At the rev-vdW-DF2 level, NbWSe2Te2 in P-6m2 (remark: doubtful) shows a density of states within about 0.4 eV of the Fermi level of 0.513 states/eV per atom. According to DFT (PBEsol), TeSe(100) surface in C2 (22.0 Å film) has an electron affinity of 4.7 eV. At the DFT-LDA level, the neutral Fe vacancy (site 3 of 3) in Fe₇Ru in P-6m2 (24-atom cell, Ru-rich) (remark: doubtful: it includes the strain energy of another functional's geometry) shows a defect formation energy of 5.0 eV. At the HSE06@PBE level, a free-standing 2D crystal of W₂SSe₃ in C2/m (1 layer) shows a calculated band gap of 2.2 eV. According to PBE0@PBE, the neutral H vacancy (1-fold site) in cesium dihydrogen phosphate in P2₁/m (32-atom cell) has a calculated widest gap near the Fermi level of 4.937 eV, a calculated gap between filled and empty levels of 2.956 eV, a net spin moment of the cell of 1 μB and a largest spin moment on one atom of 0.339 μB. At the DFT (r2SCAN) level, InGa₂AsSb₂ in P3m1 shows a density of states within about 0.4 eV of the Fermi level of 0.065 states/eV per atom. At the RPBE level, MgCuAs in P4/nmm shows a density of states within about 0.2 eV of the Fermi level of 0.060 states/eV per atom. At the DFT-LDA level, Zn at the B position in w-boron nitride (1 in 18) (remark: doubtful: it includes the strain energy of another functional's geometry) shows a substitution energy of 7.0 eV. At the hybrid DFT (HSE06) level, a (10-10) surface slab of zinc selenide (about 10 Å thick, with S for the outermost Se) shows a calculated band gap of 3.1 eV. According to SevenNet-0 (machine-learned potential), ZrTiNbN₃ in Imm2 has a volume of 11 Å³ per atom. According to DFT (PBEsol), the neutral Nb vacancy (site 1 of 3) in HfTa₂Nb₃N₆ in Pm (24-atom cell, from the pure elements) has a defect formation energy of 1.8 eV. According to DFT (PBEsol), AgCuAl₂(110) surface in P4mm (4.0 Å film) has a work function of 4.4 eV. According to PET-OMAD-S (machine-learned potential), orthorhombic tridymite (silica) in C222₁ has a volume of 15 Å³ per atom. Experimentally, it has a volume of 15.08 Å³/atom (diffraction). At the DFT (r2SCAN) level, a neutral Li-on-Cu antisite (site 1 of 2) in LiCu₃ in I4/mmm (32-atom cell) (remark: doubtful) shows a density of states within about 0.4 eV of the Fermi level of 0.301 states/eV per atom. According to DFT-LDA, L10-ordered MnGa(110) surface (9.6 Å film) has a net moment of 1.3 μB per atom. At the DFT-LDA level, Se in P3121 shows a volume of 23 Å³ per atom. In experiments on it, the volume is 26.10 Å³/atom (diffraction). At the HSE06@PBE level, SnGe₂Te₃(010) surface in Cm (4.2 Å film) shows an ionization potential of 4.5 eV. According to MS2, a free-standing 2D crystal of Ga₈Te₃SeS₄ (remark: doubtful: it includes the strain energy of another functional's geometry) has an energy of formation of -0.5 eV per atom. At the DFT-LDA level, HfSeTe in P3m1 shows a density of states within about 0.2 eV of the Fermi level of 0.238 states/eV per atom and a mean Fermi velocity of 4.329 10⁵ m/s. At the DFT (PBEsol) level, the (11-20) surface of ferroelectric LiTaO3 in R3c (7.7 Å film) shows an ionization potential of 7.0 eV. At the DFT (PBEsol) level, the neutral Cr vacancy in rutile chromium dioxide (24-atom cell) shows a density of states within about 0.4 eV of the Fermi level of 0.390 states/eV per atom, a spin polarisation near the Fermi level of 71.59 %, a net spin moment of the cell of 9.997 μB and a largest spin moment on one atom of 1.873 μB. At the PET-OMat-S (machine-learned potential) level, Y₂Ni₂Al(100) surface in Immm (4.1 Å film) shows a surface energy of 1.3 J/m². According to r²SCAN+rVV10, a (001) film of Fe3Ni2 (about 13 Å thick ({100} on the underlying tetragonal axes), with Pt for the outermost Ni) has a calculated band gap of 0.0 eV. According to DFT (PBE), Ga₂AlN₂P in Cm has a lattice constant a of 12.80 Å, a lattice constant b of 3.400 Å, a lattice constant c of 8.143 Å, a density of 4.399 g/cm³, a mean distance to the nearest neighbour of 2.021 Å and a β of the conventional cell of 106.1 °. According to PET-OMat-S (machine-learned potential), TaNbO5 in Cm has a volume of 14 Å³ per atom. According to PW91, As substituting for P in Al3PSb2 in Cm (1 in 5) (remark: doubtful: it includes the strain energy of another functional's geometry) has a substitution energy of 0.2 eV. At the DFT (PBE) level, a (100) surface slab of manganese aluminum germanide (about 10 Å thick) shows a lattice constant a of 3.891 Å, a lattice constant b of 5.922 Å, a mean distance to the nearest neighbour of 2.510 Å and a height between the outermost atoms of 8.138 Å. At the DFT (PBE) level, MnFeTe2 in P-3m1 shows a mean Fermi velocity of 3.594 10⁵ m/s and a largest spin moment on one atom of 3.644 μB. At the DFT (PBEsol) level, B₂NP in P3m1 shows a lattice constant a of 2.876 Å and a lattice constant c of 4.854 Å. According to rev-vdW-DF2, W₂S₃Se in Pm has a lattice constant a of 5.547 Å, a lattice constant b of 3.206 Å, a lattice constant c of 6.565 Å, a density of 8.042 g/cm³, a mean distance to the nearest neighbour of 2.436 Å and a β of the conventional cell of 106.3 °. According to r²SCAN+rVV10, N at the S position in 2H-tin disulfide in P-3m1 (under +1.6% of biaxial strain in the (0001) plane, 1 in 18) has a substitution energy of 3.0 eV. At the DFT (PBE) level, In₄NSbAs₂ in P1 shows a density of states within about 0.4 eV of the Fermi level of 0.207 states/eV per atom.